First-principles data

At the r²SCAN+rVV10 level, ordered Ge0.4Si0.6 (Cm) shows a calculated band gap of 0.66 eV.
At the HSE06 level, TiNH (F-43m) (fixed ZrNH cell) shows a calculated band gap of 1.29 eV.
At the HSE06 level, CaSnO3 (R-3) (-1% uniaxial strain along [11-20]) shows a calculated band gap of 4.88 eV. Experimentally, unstrained CaSnO3 (R-3) has a band gap of 4.4 eV (powder, optical absorption).
At the HSE06 level, In3PAs2 (I-4m2) shows a calculated band gap of 0.67 eV. Measurements on In3PAs2 (alloy, F-43m) find a band gap of 0.7 eV (0 K, transmission edge and photoluminescence).
At the PBEsol level, AlInCu2Pt2Ti2 (P-4m2) shows a calculated band gap of 0.00 eV.
At the HSE06 level, MgSiN2 (R-3m) shows a calculated band gap of 0.73 eV. Experiment gives MgSiN2 (Pna21) a band gap of 5.6 eV (X-ray emission and absorption).
According to optB86b-vdW, GaSc2Y3N6 (C2/m) has a calculated band gap of 0.47 eV.
At the HSE06 level, PbRbSbBr5Cl (P1) (remark: doubtful: the cells may differ in a second way, such as a distortion that only some of them made, so their differences needn't come from the stated change) shows a calculated band gap of 3.57 eV.